DFT results

Within DFT-r2SCAN, SrPdCu4 (space group P-6m2) is found to have a c-axis resistivity–mean free path product of 14.64 10⁻¹⁶ Ω m².

BaZrSb2O8 (space group P-3m1) was studied in DFT-HSE06, where its calculated electronic band gap equals 4.42 eV.

CsKH2 (space group R3m) was studied in DFT-PBEsol (remark: without LO-TO splitting), where its ω_max(Γ) equals 743 cm⁻¹.

GaAlN2 (space group Pmmn) (-2% biaxial strain parallel to (100)) was studied in DFT-PBEsol, where its V/N equals 8.6 Å³ per atom.

Mg2CdZn3Te6 (space group P3m1) (+2.4% biaxial strain parallel to (0001)) was studied in DFT-PBEsol, where its energy relative to the unstrained structure equals 8.321 meV per atom and its average in-plane stress (σxx + σyy)/2 (tensile > 0) equals 1.761 GPa.

CdHgSe2 (space group R3m) was studied in AM05, where its calculated electronic band gap equals 0.00 eV.

MgCdZn2Te4 (space group I-42m) was studied in DFT-r2SCAN, where its ⟨ε∞⟩ equals 6.918 and its direction-averaged n(0) equals 2.630.

KAgTl2O2 (space group Cm) was studied in DFT-r2SCAN, where its calculated density equals 7.387 g/cm³, its mean nearest-neighbour distance equals 2.297 Å, its b-axis lattice constant equals 3.531 Å, its unit-cell edge length c equals 6.507 Å, its conventional unit-cell parameter β equals 117.3 degrees and its mean distance d_avg of the 3 nearest atoms from the Ag site equals 2.610 Å.

BaSr2Ca3 (space group P4/mmm) was studied in DFT-HSE06, where its electronic DOS in a window of about ±0.2 eV centered on the Fermi energy equals 1.128 states/eV per atom.

Ga5As4Sb (space group Imm2) was studied in DFT-r2SCAN, where its V/N equals 23.9 Å³ per atom.

Fe2CoPt3 (space group P2/m) was studied in HSE12s, where its electronic DOS in a window of about ±0.2 eV centered on the Fermi energy equals 0.268 states/eV per atom, its DOS spin polarization near EF equals -32.82 % and its largest single-site spin moment (m_max) equals 3.637 μ_B.

Within r2SCAN+D3(BJ), CsKSe (space group F-43m) (on the lattice of CsKS) is found to have a calculated direct gap Eg,dir of 3.051 eV.

YZnPS (space group R-3m) was studied in r2SCAN+D3(BJ), where its average electron effective mass equals 0.38 m_0.

Within DFT-r2SCAN, Cd4HgSeTe4 (space group I-4) (-2.4% [110] uniaxial strain) is found to have an energy relative to the unstrained structure of 1.936 meV per atom and a tension-positive uniaxial stress of -0.741 GPa.

Within HISS, chalcopyrite cadmium germanium phosphide (-2% biaxial strain parallel to (110)) is found to have a calculated direct gap Eg,dir of 2.031 eV, an energy relative to the unstrained structure of 9.075 meV per atom and an average in-plane stress (σxx + σyy)/2 (tensile > 0) of -3.325 GPa. In the lab, unstrained CdGeP2 (I-42d) shows a band gap of 1.8 eV.

Pb6HfO8 (space group Fm-3m) was studied in GW (G0W0@r2SCAN), where its calculated electronic band gap equals 0.36 eV.